{"formula": "rhombohedral barium bismuthate", "case": "[1-100], [0001] shear strain component = +2.25%", "xc": "HSE06", "remark": "doubtful: the cells may differ in a second way, such as a distortion that only some of them made, so their differences needn't come from the stated change", "computed band gap [eV]": 0.94}
{"formula": "SrPbSn2O6", "sg": "R3, rhombohedral", "xc": "r2SCAN+rVV10", "volume per atom [Å³/atom]": 14.9}
{"formula": "Cu2MgGeS2Te2", "sg": "Fmm2, orthorhombic", "xc": "r2SCAN", "density [g/cm3]": 4.819, "avg. NN distance rNN [Å]": 2.401, "unit cell dimension a [Å]": 8.187, "lattice parameter b [Å]": 8.197, "length of lattice vector c [Å]": 11.16, "mean distance between the magnesium site and the 4 closest atoms [Å]": 2.642}
{"formula": "Ca3MgO4", "sg": "Cmmm, orthorhombic", "case": "under uniaxial strain of +0.8% in the [001] direction", "xc": "r2SCAN+D3(BJ)", "volume per atom [Å³/atom]": 12.6}
{"formula": "MoNi6Zn", "sg": "P4/mmm, tetragonal", "xc": "PBEsol", "bulk modulus B0 [GPa]": 226}
{"formula": "mercury(II) molybdate", "sg": "C2/c, monoclinic", "xc": "HSE06+BSE", "Eb (lowest direct exciton) [eV]": 0.614, "refractive index n at 589 nm with electron-hole interaction": 2.388}
{"formula": "In4PSb3", "sg": "R3m, rhombohedral", "case": "(0001) in-plane biaxial strain of -1.5%", "xc": "LDA", "density of states within about 0.2 eV of the Fermi energy [states/eV per atom]": 0.047, "elastic strain energy [meV/atom]": 4.560, "⟨σ∥⟩ (tension positive) [GPa]": -1.588}
{"formula": "MgZnSi2Sb4", "sg": "I-4, tetragonal", "xc": "LDA", "electron effective mass [m₀]": 0.15}
{"formula": "TaRu2Al", "sg": "I-4m2", "xc": "PBEsol", "lowest optical phonon frequency at Γ (imaginary shown as negative) [1/cm]": 138.8}
{"formula": "Zr4SnC2Sb", "sg": "P-6m2", "xc": "LDA", "remark": "doubtful: it includes the strain energy of another functional's geometry", "E_f [eV per atom]": -0.91}
{"formula": "BaF2", "sg": "P-62m", "xc": "r2SCAN", "volume per atom [Å³/atom]": 17.8, "measured": "BaF2 (Fm-3m): volume 19.86 Å³/atom (diffraction)"}
{"formula": "AlPS4", "sg": "I-4", "case": "-3% biaxial strain in the (001) plane, other dimensions held", "xc": "AM05", "computed minimum direct band gap [eV]": 2.585}